Compound	Symmetry	Case	experiment	Method	Remark	Result
hexagonal AgIn	P-6m2, No. 187	+2% (11-20) biaxial strain	-	DFT (LDA)	-	volume per atom 19.2 Å³/atom
NaTl-type LiZn	Fd-3m	-	-	DFT-PBE	-	average DOS within approximately ±0.2 eV of the Fermi level 0.316 states/eV per atom; average v_F 9.941 10⁵ m/s
rhombohedral BiSb3S2Te4	R3m, No. 160	-	-	PET-OMat-S+D3(BJ) (machine-learned potential)	-	bulk modulus B_0 36 GPa
tetragonal LaNbO4	P-4m2, No. 115	-	LaNbO4 (C2/c): volume 13.95 Å³/atom (diffraction)	DFT-PBE	-	volume per atom 12.8 Å³/atom
FeB2O4	C2/c	-	-	PBE+U	-	largest on-site spin moment 3.760 μ_B
hexagonal WHfO4	P-6m2, No. 187	-	-	DFT-PBE	doubtful	average DOS within approximately ±0.2 eV of the Fermi level 0.095 states/eV per atom
orthorhombic GeS	Pnma	-	bulk modulus 40.7 GPa (alpha-SnS type)	DFT (LDA)	-	bulk modulus B_0 45 GPa
In6Se5S	-	sheet, -2% uniaxial strain along a shortest lattice vector	-	PBE+D3(BJ)	doubtful	E_vac − E_VBM 5.84 eV
rhombohedral Sc2GaAlS6	R3, No. 146	-	-	DFT-PBEsol	-	formation energy per atom -1.41 eV atom⁻¹
rhombohedral AuNiSeTe	R3m, No. 160	under 12 GPa pressure	-	AM05	doubtful: the average over energy may be far from the value at the Fermi level itself, and can even change the other way	average DOS within approximately ±0.2 eV of the Fermi level 0.540 states/eV per atom
tetragonal YScN2	P4/mmm, No. 123	-	-	PET-MAD-S 1.6 (machine-learned potential)	-	bulk modulus B_0 162 GPa
orthorhombic Na2GeO3	Cmc21, No. 36	under 20 GPa pressure	Na2GeO3 (Cmc21) at ambient pressure: volume 13.83 Å³/atom (diffraction)	PET-MAD-S 1.6+D3(BJ) (machine-learned potential)	-	volume per atom 9.7 Å³/atom
NaCl-type SnAs	-	under 4 GPa pressure	-	DFT-r2SCAN	-	volume per atom 22.6 Å³/atom
Hf3CrN4	C2/m	-	-	MACE-MPA-0 (machine-learned potential)	-	wavenumber of the lowest-lying optical phonon at the Brillouin zone centre (negative if imaginary) 94.95 cm^-1
BaSnHf2O6	P4/mmm	-	-	LAK	-	hole effective mass m_h* harmonically averaged over directions 0.566 m_e
trigonal GeSi3	P3m1, No. 156	+1% (10-10) biaxial strain	-	GFN1-xTB (tight binding)	-	calculated lowest direct band-gap energy E_dir 0.682 eV